First-principles data

HSE06 hybrid DFT gives InAgSe2 (#166) (+1.5% uniaxial strain along [1-100]) an atomic volume of 23.1 Å³/atom. Experimentally, unstrained InAgSe2 (I-42d) has a volume of 27.00 Å³/atom (diffraction).

HSE06 hybrid DFT gives ordered Sc0.25In0.5Al0.25N (#25) a theoretical band gap of 2.21 eV.

PET-OMat-S (machine-learned potential) predicts that Au3AgLa (#44) has a Hill-averaged shear modulus GH of 14.25 GPa, an E_VRH of 40.49 GPa, a highest zone-center phonon frequency of the computed cell of 169.4 cm^-1, a Poisson's ratio (Hill) of 0.421, a speed of sound (longitudinal, polycrystalline) of 2.890 km/s and a vt (polycrystal) of 1.066 km/s.

r2SCAN meta-GGA predicts that Ta3V2W (Cmmm) has a lowest ω_opt(Γ) (< 0 if imaginary) of 105.7 cm^-1.

AM05 gives Cd4HgSe5 (R3m) (at 8 GPa) a theoretical band gap of 0.50 eV.

HSE06 hybrid DFT predicts that AlB3P4 (#8) (+1.6% biaxial strain in the (010) plane, other dimensions held) has a theoretical Eg (direct) of 1.546 eV.

r2SCAN+rVV10+SOC gives ReTiSeTe3 (#156) (remark: doubtful) a total magnetic moment per atom of 0.06 μB/atom.

r2SCAN meta-GGA gives Ga3Sc4N7 (#166) a ΔEf of -1.30 eV atom⁻¹.

DFT-LDA predicts that GePb5C2 (#156) (remark: without LO-TO splitting) has a maximum zone-center phonon frequency (no LO-TO splitting) of 672 cm^-1.

r2SCAN meta-GGA gives Sn2Ag2LaBa (#164) (remark: doubtful: the average over energy may be far from the value at the Fermi level itself, and can even change the other way) a DOS near EF (about ±0.2 eV) of 0.446 states/eV per atom.

DFT-LDA gives VCr2Co6Al3 (Immm) a theoretical band gap of 0.00 eV.

PET-OMat-S (machine-learned potential) predicts that HfCo2Si2 (#69) has an atomic volume of 13.4 Å³/atom.